First-principles data

Calculations on CaSr5 (No. 123) with WC yield an average DOS within approximately ±0.2 eV of the Fermi level of 1.206 states/eV per atom and a G_Hill of 7.94 GPa.
Calculations on Ta2IrNi8 (C2/m) (-0.75% biaxial strain in the (001) plane) with r²SCAN yield an a of 13.12 Å, a lattice parameter b of 3.609 Å, a cell parameter along the c axis of 5.714 Å, a D_calc of 12.96 g/cm³, a mean distance to the closest neighbouring atom of 2.491 Å and a shortest Ni–neighbor distance in the first coordination shell of 2.446 Å.
Calculations on Pd3Si4 (No. 12) with r²SCAN yield a mean first-shell distance at the Si site of 2.554 Å.
With r²SCAN, we obtain for Al3GaInY2Sb7 (No. 8) a volume per atom of 30.8 Å3/atom.
Calculations on Sc8AsP5Te2 (No. 71) with GGA-PBEsol yield a ΔH_f of -1.45 eV per atom.
Calculations on Cu2GeS3 (No. 44) (+0.5% biaxial strain in the (001) plane) with vdW-DF3-opt1 yield an average DOS within approximately ±0.2 eV of the Fermi level of 0.102 states/eV per atom.
Calculations on Ti2ZrPb3O9 (No. 6) with GGA-PBEsol yield a volume per atom of 13.2 Å3/atom.
Calculations on CrSrSi4O10 (No. 130) with HSE yield a G_Hill of 37.80 GPa, a VRH-averaged elastic modulus E of 100.1 GPa, a second-order elastic constant C11 of 202.2 GPa, a second-order elastic constant C12 of 86.43 GPa, a second-order elastic constant C13 of 57.55 GPa and a second-order elastic constant C33 of 106.5 GPa.
Calculations on HgLi2GeS2Se2 (No. 42) with GGA-PBEsol yield a volume per atom of 22.4 Å3/atom.
Calculations on Ga2AgNaSe4 (No. 121) with MACE-MPA-0 (machine-learned potential) yield a lowest ω_opt(Γ) (< 0 if imaginary) of 43.16 cm⁻¹.
Calculations on Ga2BaSe4 (No. 66) (+2.25% biaxial strain in the (010) plane) with vdW-DF2 yield a hole eff. mass (directional harmonic avg.) of 0.604 m₀, a total energy per atom referenced to zero strain of 5.353 meV per atom and a ⟨σ_∥⟩ (tension positive) of 1.171 GPa.
With PBEsol+SOC, we obtain for Au5Co4 (No. 139) (spins alternating (001) planes) an average DOS within approximately ±0.4 eV of the Fermi level of 1.389 states/eV per atom, a largest on-site spin moment of 1.657 Bohr magnetons, a max. abs. orbital moment on a single atom of 0.077 Bohr magnetons and an E − E(FM start) of 179.2 meV per Co atom.
With GGA-PBEsol, we obtain for HfGeO4 (I41/amd) a compression modulus of 213 GPa. As measured, HfGeO4 (I41/a) has a bulk modulus of 242 GPa (high-pressure angle-dispersive powder X-ray diffraction).
With MACE-MPA-0 (machine-learned potential), we obtain for Al2ScLaO6 (No. 44) (-1.6% biaxial strain in the (001) plane) a total energy per atom referenced to zero strain of 6.325 meV per atom and a ⟨σ_∥⟩ (tension positive) of -6.171 GPa.
With PET-OMat-S (machine-learned potential), we obtain for Fe3CoTa4 (No. 123) a G_Hill of 62.03 GPa, a VRH-averaged elastic modulus E of 169.3 GPa, a second-order elastic constant C11 of 293.0 GPa, a second-order elastic constant C12 of 161.1 GPa, a second-order elastic constant C13 of 170.4 GPa and a second-order elastic constant C33 of 285.6 GPa.
Calculations on Ga2TeSe (P3m1) (P3m1 order with 33% unlike pairs) with MACE-MPA-0+D3(BJ) (machine-learned potential) yield a ΔH_f of -0.45 eV per atom.
With HSE, we obtain for AlCsS2 (No. 15) (-0.75% uniaxial strain along [010]) a volume per atom of 31.8 Å3/atom.
With BLYP, we obtain for ordered Mg0.25Hg0.75S (No. 215) (remark: without LO-TO splitting) a highest Γ-point phonon frequency of 292 cm⁻¹.
With GGA-PBEsol, we obtain for Mo3GeSi5 (No. 107) (+2% biaxial strain in the (110) plane, other dimensions held) an average DOS within approximately ±0.2 eV of the Fermi level of 0.114 states/eV per atom, a total energy per atom referenced to zero strain of 17.72 meV per atom and a ⟨σ_∥⟩ (tension positive) of 10.01 GPa.
With r2SCAN+rVV10, we obtain for Bi2Pb2Se5 (No. 164) a volume per atom of 28.4 Å3/atom.
With r²SCAN, we obtain for Ga4Ca2Ba (No. 71) a volume per atom of 27.9 Å3/atom.
Calculations on ordered In0.8Ga0.2As0.8Sb0.2 (No. 160) with PET-OMAD-S (machine-learned potential) yield a compression modulus of 53 GPa.
With PET-OMat-S (machine-learned potential), we obtain for Ag3Au2Pd4 (No. 12) a compression modulus of 129 GPa.
Calculations on PdRu3Hf8 (No. 123) with LDA (remark: doubtful: it includes the strain energy of another functional's geometry) yield a ΔH_f of -0.47 eV per atom.
With rev-vdW-DF2, we obtain for Hf2ZnSnO6 (No. 146) a ΔH_f of -2.72 eV per atom.
With HSE12s, we obtain for ordered InGaSn0.5Ge0.5Se3 (No. 38) (+2.25% biaxial strain in the (001) plane) a calculated energy band gap of 0.00 eV.
With r²SCAN, we obtain for BP (No. 194) (+1.5% biaxial strain in the (0001) plane, other dimensions held) an effective mass of electrons of 0.47 m₀. Measurements on unstrained BP (zincblende, F-43m) find an electron mass of 0.67 m_e (300 K).
Calculations on InHg2CuS4 (No. 8) with N12 yield a ΔH_f of -0.23 eV per atom.
With PET-MAD-S 1.6 (machine-learned potential), we obtain for Ge6Si3C (No. 160) (+1.2% biaxial strain in the (0001) plane) a total energy per atom referenced to zero strain of 3.309 meV per atom and a ⟨σ_∥⟩ (tension positive) of 2.146 GPa.
With MACE-MPA-0 (machine-learned potential), we obtain for NiAu2Cr (No. 119) (-2.4% uniaxial strain along [110]) a total energy per atom referenced to zero strain of 5.001 meV per atom and a uniaxial stress (tension positive) of -4.539 GPa.
With SevenNet-l3i5 (machine-learned potential), we obtain for Hf2Fe2Zn (Immm) a lowest ω_opt(Γ) (< 0 if imaginary) of 94.69 cm⁻¹.
With r²SCAN, we obtain for ordered In0.5Ga0.25Al0.25Sb (No. 38) (+0.5% biaxial strain in the (001) plane) a total energy per atom referenced to zero strain of 0.366 meV per atom and a ⟨σ_∥⟩ (tension positive) of 0.369 GPa.